First-principles data

Ba2OS (space group P4/nmm)
functional: HSE
calculated lowest direct bandgap: 3.24 eV

BaNb2O6 (space group P-3c1)
functional: r²SCAN
volume: 15.7 A^3/atom
measured: BaNb2O6 (P21/c): volume = 13.86 Å³/atom (diffraction)